Simulation summary

Q: What does r2SCAN+D3(BJ) give for In4SeS3 [Cm]?
A: The volume per atom is 27.3 Å^3/atom.

Task: estimate the MACE-MPA-0 (machine-learned potential) result for ordered Ga0.5Al0.5BN2 [R3m] (at a pressure of 5 GPa).
Answer: volume per atom 8.2 Å^3/atom

Q: What does DFT-PBEsol give for In2Pd [I4/mcm]?
A: The volume per atom is 20.0 Å^3/atom.

Task: estimate the DFT-PBEsol result for Bi2O3 [R-3c].
Answer: volume per atom 15.9 Å^3/atom
In experiments on Bi2O3 (P-421c), the volume is 16.88 Å³/atom (diffraction).

Task: estimate the DFT-HSE06 result for Pd5Ni [P4/mmm] (remark: doubtful).
Answer: volume per atom 14.5 Å^3/atom

Task: estimate the DFT-r2SCAN result for Al2BiO8Sb [Cmmm].
Answer: volume per atom 10.7 Å^3/atom

Task: estimate the DFT-r2SCAN result for ordered In0.75Al0.25P [I-42m].
Answer: volume per atom 24.3 Å^3/atom

Task: estimate the DFT-r2SCAN result for Al3BNi8 [P422].
Answer: volume per atom 11.1 Å^3/atom

Task: estimate the DFT-PBEsol result for 4H-Ge [P6_3/mmc] (biaxial ε∥ = +2.4%, (11-20) plane).
Answer: volume per atom 23.7 Å^3/atom
In experiments on unstrained Ge (Fd-3m), the volume is 22.63 Å³/atom (diffraction).

Task: estimate the r2SCAN+D3(BJ) result for ordered NbAs0.5P0.5 [Pc].
Answer: volume per atom 16.5 Å^3/atom

Q: What does r2SCAN+SOC give for Au4ScSn [P6/mmm]?
A: The volume per atom is 19.3 Å^3/atom.

Q: What does DFT-r2SCAN give for Pb4SnS4Se [R-3m] (-1% biaxial strain in the (0001) plane)?
A: The volume per atom is 26.5 Å^3/atom.

Task: estimate the PET-OMAD-S (machine-learned potential) result for AsCdGaS [R3m].
Answer: volume per atom 23.6 Å^3/atom

Q: What does HSE12s give for In3Ru6TaZr2 [Cmmm]?
A: The volume per atom is 16.3 Å^3/atom.

Task: estimate the r2SCAN+D3(BJ) result for F3Sb [Ama2] (at a pressure of 0.5 GPa).
Answer: volume per atom 15.5 Å^3/atom
As measured, F3Sb (Ama2) at ambient pressure has a volume of 16.76 Å³/atom (diffraction).

Q: What does DFT-r2SCAN give for HfS [P63/mmc]?
A: The volume per atom is 17.0 Å^3/atom.

Q: What does DFT-r2SCAN give for Sb3AlNAs3 [Cm] (+3% biaxial strain in the (001) plane) (remark: doubtful: it relaxed to a cell whose proportions differ from the given one's by over 8%)?
A: The volume per atom is 27.2 Å^3/atom.

Q: What does vdW-DF3-opt2 give for SnTi3Zn2 [P4/mmm]?
A: The volume per atom is 16.4 Å^3/atom.

Q: What does DFT-PBEsol give for Mg2O7V2 [P-1]?
A: The volume per atom is 12.1 Å^3/atom.
In the lab, Mg2O7V2 (P-1) shows a volume of 12.13 Å³/atom (diffraction).

Q: What does MACE-MPA-0 (machine-learned potential) give for TaNbCr4 [F-43m]?
A: The volume per atom is 14.0 Å^3/atom.

Q: What does DFT-PBEsol give for GaN3Zr4 [Pm-3m]?
A: The volume per atom is 13.8 Å^3/atom.

Task: estimate the B3LYP+SOC result for Mg2As2S4BrCl [Cm].
Answer: volume per atom 25.6 Å^3/atom

Task: estimate the DFT (LDA) result for AuIrS2 [R-3m].
Answer: volume per atom 18.4 Å^3/atom

Task: estimate the rVV10 result for ordered ScClI1.5Br0.5 [P1].
Answer: volume per atom 34.0 Å^3/atom